Calculated properties

formula, symmetry, system, functional, result, measured
CdSiPAs, I212121, -, HSE, calculated minimum direct energy gap 1.881 eV, -
Sr4SbBiO, I4mm, -, HISS, calculated minimum direct energy gap 1.939 eV, -
Ba2LuNbO6, Fm-3m, -, HSE, calculated minimum direct energy gap 4.595 eV, -
Ba3OS2, P-3m1, -, HSE, calculated minimum direct energy gap 3.226 eV, -
Cd3ZnS2Te2, R3m, -, PBEsol+D3(BJ), calculated minimum direct energy gap 0.148 eV, -
SnGe3Se2Te2, R3m, -, HISS, calculated minimum direct energy gap 0.875 eV, -
MgAgF3, R-3, -, mTASK, calculated minimum direct energy gap 3.957 eV, -
Ca4TeSF4, C2/m, -, MS1, calculated minimum direct energy gap 2.737 eV, -
AlSiP, P3m1, -, HSE, calculated minimum direct energy gap 2.703 eV, -
GaAlAsSb, Pmm2, -1% biaxial strain in the (001) plane, HSE, calculated minimum direct energy gap 1.027 eV, -
InAl3P2SbAs, Amm2, at a pressure of 4.5 GPa, HSE, calculated minimum direct energy gap 0.727 eV, -
BaCd2O3, P-3m1, lattice fixed to that of SrCd2O3, r²SCAN, calculated minimum direct energy gap 1.821 eV, -
BaSrCdTeO6, Cm, -, GGA-PBEsol, calculated minimum direct energy gap 1.652 eV, -
YNbO4 (yttrium orthoniobate), Cmmm, -, GW (G₀W₀@PBEsol), calculated minimum direct energy gap 4.099 eV, "YNbO4 (monoclinic fergusonite, C2/c): band gap 4.55 eV (powder, UV-vis diffuse reflectance)"
Mg2CdZnS4, P-4m2, -, r2SCAN+D3(BJ), calculated minimum direct energy gap 2.864 eV, -
Ba3SrCa2S6, Cm, -, r²SCAN, calculated minimum direct energy gap 2.757 eV, -
α-quartz GeO2, P3221, -, rSCAN, calculated minimum direct energy gap 4.111 eV, "band gap 6.6 eV (hexagonal, quartz type)"
MgZnCdBeSe4, I-4, -, HSE, calculated minimum direct energy gap 2.842 eV, -
Ga4Al2As5Sb, P3m1, -, HSE, calculated minimum direct energy gap 0.722 eV, -
Ag4TiTe4, I-42m, -3% biaxial strain in the (110) plane, HISS+SOC, calculated minimum direct energy gap 1.968 eV; E_strain 11.42 meV per atom; average of the two in-plane principal stresses (tension taken as positive) -2.145 GPa, -
CdHgZn2S4, P-42m, -, GW (G₀W₀@PBEsol), calculated minimum direct energy gap 1.731 eV, -
post-perovskite MgGeO3, Cmcm, +0.75% uniaxial strain along [010], r2SCAN50, calculated minimum direct energy gap 8.324 eV, "unstrained MgGeO3 (Pbca): optical gap 5.68 eV (polycrystal, 295 K, diffuse reflectance)"
Cs2KRbAu2P2, Pm, -, evGW@r2SCAN, calculated minimum direct energy gap 1.993 eV, -
BaBi2ZrO6, R-3, at a pressure of 3 GPa, WC, calculated minimum direct energy gap 2.205 eV, -
SrCaPb2O6, Pmc21, lattice fixed to that of SrCaTi2O6, HSE, calculated minimum direct energy gap 2.767 eV, -
Al4PAsSb2, P-4m2, -, HSE, calculated minimum direct energy gap 1.287 eV, -
Pb4GeS4Se, R3m, lattice fixed to that of Pb4SnS4Se, r2SCAN+rVV10, calculated minimum direct energy gap 0.682 eV, -
La2AgP2O, C2/m, -, r2SCAN+D3(BJ)-ATM, calculated minimum direct energy gap 0.406 eV, -
ZnZrPbO5, P-1, -, HISS+SOC, calculated minimum direct energy gap 3.545 eV, -
PtS2Cl2, C2/m, +2.4% [010] uniaxial strain, HSE06+D3, calculated minimum direct energy gap 1.246 eV; E_strain 4.050 meV per atom; applied uniaxial stress (σ > 0 for tension) 2.637 GPa, -
β-triberyllium dinitride, -, (0001) plane strained biaxially by +2.4%, HSE, calculated minimum direct energy gap 5.969 eV; E_strain 13.90 meV per atom; average of the two in-plane principal stresses (tension taken as positive) 13.14 GPa, "Be3N2 (Ia-3): band gap 3.8 eV (film, ellipsometry)"
GaAlPSb, Pmc21, -, MS2, calculated minimum direct energy gap 0.622 eV, -